According to PBEsol, HfO$_6$Pb$_2$Sn (space group I4mm, no. 107) has an electron effective mass of 0.32 m_e.
According to r2SCAN, O$_6$Pb$_2$SbTa (space group Amm2, no. 38) has an electron effective mass of 0.63 m_e.
According to PBEsol, LiMnO$_2$ (space group Fddd, no. 70) (-0.75% biaxial strain in the (001) plane) (remark: doubtful) has an electron effective mass of 1.72 m_e.
At the GLLB-SC level, MgZnO2 (space group P3m1) (-2% biaxial strain in the (10-10) plane) shows an electron effective mass of 0.33 m_e.
At the PBE level, N$_2$SiZn (space group P2$_1$/c, no. 14) (-1.5% biaxial strain in the (001) plane) shows an electron effective mass of 0.32 m_e.
At the PBE+D3(BJ) level, Cd$_2$Mg$_6$S$_5$Se$_3$ (space group P3m1, no. 156) (+1.5% biaxial strain in the (0001) plane) shows an electron effective mass of 0.21 m_e.
At the mBJ level, N$_4$NbTa$_3$ (space group C2, no. 5) (remark: doubtful) shows an electron effective mass of 0.49 m_e.
According to GLLB-SC, GaN$_2$Sc (space group C2/m, no. 12) has an electron effective mass of 0.22 m_e.
When MoSe2 (1H monolayer, P63/mmc) is measured, the electron mass is 0.8 m_e (monolayer, temperature dependence of Shubnikov-de Haas oscillation amplitude). According to r2SCAN+rVV10, 3R-MoSe$_2$ has an electron effective mass of 0.62 m_e.
At the r2SCAN level, CsPbBrCl2 (space group P4/mmm) (+1.5% uniaxial strain along [001]) shows an electron effective mass of 0.23 m_e.
At the r2SCAN level, AlInN$_2$ (space group Pna2$_1$, no. 33) (+2% uniaxial strain along [010]) shows an electron effective mass of 0.21 m_e.
According to LDA, AlGa$_3$N$_4$ (space group Pm, no. 6) (+4.5% shear strain between [010] and [001]) has an electron effective mass of 0.21 m_e.
According to PBE, Al$_7$InN$_8$ (space group P3m1, no. 156) has an electron effective mass of 0.48 m_e.
At the PBE+U level, HfMnO$_3$ (space group R-3, no. 148) shows an electron effective mass of 0.43 m_e.
At the PBE level, As$_4$LaLi$_6$Y (space group P2/m, no. 10) (remark: doubtful) shows an electron effective mass of 0.27 m_e.
According to PBEsol, GaIn$_3$O$_6$ (space group R3, no. 146) has an electron effective mass of 0.16 m_e.